We ran PET-OMat-S (machine-learned potential) on Ta₂WMo₃C₆ [Cm] (remark: without LO-TO splitting) and found that its top optical phonon is 679 cm-1. We ran MACE-MPA-0 (machine-learned potential) on Pt₄GeSi₃ [Pm] (remark: without LO-TO splitting) and found that its top optical phonon is 365 cm-1. We ran DFT (PBEsol) on B2 KBr (at the lattice parameters of TlBr) (remark: without LO-TO splitting) and found that its top optical phonon is 96 cm-1. Experiment gives KBr (Fm-3m) a highest zone-centre phonon of 115 cm⁻¹ (film, far-infrared transmission). When hexagonal NiSb ([0001] axis strained by +2%, remaining dimensions unchanged) is calculated with DFT (r2SCAN) (remark: without LO-TO splitting), the top optical phonon is 233 cm-1. When Fe₄Ni₃ [Immm] is calculated with MEAM (force field) (remark: without LO-TO splitting), the top optical phonon is 281 cm-1. When Mg₅S₃Se₂ [R3m] is calculated with MACE-MPA-0 (machine-learned potential) (remark: without LO-TO splitting), the top optical phonon is 385 cm-1. When SrSnSe₂ [R3̄m] is calculated with PET-OMat-S (machine-learned potential) (remark: without LO-TO splitting), the top optical phonon is 143 cm-1. When Zn₂SeTe [P4̄m2] is calculated with DFT (PBEsol) (remark: without LO-TO splitting), the top optical phonon is 196 cm-1. When InBN₂ [P4̄m2] is calculated with DFT (PBEsol) (remark: without LO-TO splitting), the top optical phonon is 881 cm-1. We ran DFT (PBE) on β-SiC (remark: without LO-TO splitting) and found that its top optical phonon is 775 cm-1. In the lab, it shows a highest zone-centre phonon of 797.5 cm⁻¹ (3C (zinc blende), 292 K, FTIR reflectance). When In3GaN3As [P3m1] (+4.5% shear strain between [0001] and [11-20]) is calculated with PET-OMAD-S (machine-learned potential) (remark: without LO-TO splitting), the top optical phonon is 550 cm-1. When Ca4BiAs [I4mm] (at 2 GPa) is calculated with DFT (PBE) (remark: without LO-TO splitting), the top optical phonon is 236 cm-1. We ran DFT (r2SCAN) on Mn₃RhN [Pm3̄m] (6 GPa) (remark: without LO-TO splitting) and found that its top optical phonon is 611 cm-1. We ran DFT (LDA) on ZnSiN₂ [R3m] (remark: without LO-TO splitting) and found that its top optical phonon is 1019 cm-1. When a sheet of SnSSe (on the lattice of WSSe) is calculated with MACE-MPA-0 (machine-learned potential) (remark: without LO-TO splitting), the top optical phonon is 247 cm-1. We ran DFT (LDA) on a sheet of CdCl2 (+3% uniaxial strain in its plane, at right angles to a shortest lattice vector, other dimensions held) (remark: without LO-TO splitting) and found that its top optical phonon is 234 cm-1. When Ta₂SiGe [Pmm2] (+1.5% [010] uniaxial strain) is calculated with PET-OMAD-S (machine-learned potential) (remark: without LO-TO splitting), the top optical phonon is 382 cm-1. We ran revPBE+D3(BJ) on Al₂AsSb [R3m] (biaxially strained by +2.4% in the (101̄0) plane) (remark: without LO-TO splitting) and found that its top optical phonon is 358 cm-1. When zinc-blende SnGe is calculated with SevenNet-0 (machine-learned potential) (remark: without LO-TO splitting), the top optical phonon is 186 cm-1. When TlInP₂ [R3m] is calculated with DFT (PBE) (remark: without LO-TO splitting), the top optical phonon is 298 cm-1. We ran PET-OMAD-S (machine-learned potential) on InGaO₃ [R3c] (remark: without LO-TO splitting) and found that its top optical phonon is 626 cm-1. When a 2D slab of WSe₂ is calculated with DFT (r2SCAN) (remark: without LO-TO splitting), the top optical phonon is 307 cm-1. When Ba₂ZrHfO₆ [P4/mmm] is calculated with DFT (PBEsol) (remark: without LO-TO splitting), the top optical phonon is 734 cm-1. We ran DFT (PBE) on Ce₂SnSiO₈ [I4̄m2] (biaxially strained by -2% in the (110) plane) (remark: without LO-TO splitting) and found that its top optical phonon is 847 cm-1. When Hf2GeO6 [P-3m1] is calculated with DFT (PBEsol) (remark: without LO-TO splitting), the top optical phonon is 596 cm-1. When ZrRuN₂ [R3̄m] (-1.5% [112̄0] uniaxial strain) is calculated with DFT (PBEsol) (remark: without LO-TO splitting), the top optical phonon is 617 cm-1. We ran PET-OMat-S (machine-learned potential) on Ta₂Nb₃N₅ [P6̄m2] (biaxially strained by -2.25% in the (0001) plane) (remark: without LO-TO splitting) and found that its top optical phonon is 658 cm-1. We ran MACE-MPA-0+D3(BJ) (machine-learned potential) on BaYbPI [R3m] (remark: without LO-TO splitting) and found that its top optical phonon is 232 cm-1. When ZnHgTe₂ [R3m] (biaxially strained by +2% in the (0001) plane) is calculated with DFT (LDA) (remark: without LO-TO splitting), the top optical phonon is 182 cm-1. When CaSr₄ [R3̄m] is calculated with PET-OMAD-S (machine-learned potential) (remark: without LO-TO splitting), the top optical phonon is 123 cm-1. When Bi2RuFeO6 [R3] is calculated with MACE-MPA-0 (machine-learned potential) (remark: without LO-TO splitting), the top optical phonon is 394 cm-1. We ran DFT (PBE) on In₂SbAs [P4̄m2] (remark: without LO-TO splitting) and found that its top optical phonon is 184 cm-1.